Calculated properties

GGA-PBEsol gives the (100) face of Fe-Ni-Ga compound FeNi5Ga2 [I4/mmm, tetragonal] (9.2 Å thick film) a WF of 4.76 eV.
HSE gives the (11-20) face of zirconium indium nitride (Zr2InN) [R-3m, rhombohedral] (9.8 Å thick film) a WF of 3.28 eV.
mBEEF predicts that the (110) surface of InTeS [Cmcm] (11.3 Å film) has a WF of 5.18 eV.
r²SCAN predicts that the (010) face of Ta-Mo compound Ta3Mo [P21/m, monoclinic] (9.2 Å thick film) has a WF of 4.78 eV.
GGA-PBEsol predicts that the (10-10) face of Er-Cu-Al compound ErCuAl [P-62m, hexagonal] (6.0 Å thick film) has a WF of 2.83 eV.
r2SCAN+SOC predicts that the (001) face of Ba-Sn-Bi compound Ba2SnBi2 [Immm, orthorhombic] (10.2 Å thick film) has a WF of 1.45 eV.
GGA-PBEsol gives the (100) surface of Sc2Pt2Ga [Immm] (6.3 Å film) a WF of 4.22 eV.
optB86b-vdW gives the (100) face of Nb-Ru compound NbRu5 [Cmmm, orthorhombic] (5.7 Å thick film) a WF of 4.92 eV.
GGA-PBEsol gives the (10-11) face of cobalt germanide (Co3Ge2) [R-3m, rhombohedral] (8.3 Å thick film) a WF of 4.59 eV.
HSE gives the (100) face of Co-Pt compound CoPt8 [I4/mmm, tetragonal] (12.4 Å thick film) (remark: doubtful) a WF of 5.03 eV.
GGA-PBEsol predicts that the (11-20) face of cerium silver germanide (CeAgGe) [P63mc, hexagonal] (6.7 Å thick film) has a WF of 3.69 eV.
r2SCAN+rVV10+SOC gives the (10-10) face of Ba-Mg-Sn compound Ba2MgSn6 [P-3m1, trigonal] (12.0 Å thick film) a WF of 2.93 eV.
LDA predicts that a sheet of TaMoS2Se2 [P2/m] (2 layers) has a WF of 5.74 eV.
Experiment gives VTe2 (P-3m1) a work function of 4.7 eV (film, 1 layer, (001) face, 300 K, synchrotron photoemission). rMS-RPBEl predicts that a 2D form of monoclinic VTe2 (layer count 1) has a WF of 4.78 eV.
vdW-DF-cx predicts that the (010) face of barium lanthanum oxide (Ba3LaO4) [C2/m, monoclinic] (7.5 Å thick film) has a WF of 0.45 eV.
r2SCAN+D3(BJ)-ATM gives the (010) face of Mo-Ag compound Mo6Ag [Fmmm, orthorhombic] (6.6 Å thick film) a WF of 4.74 eV.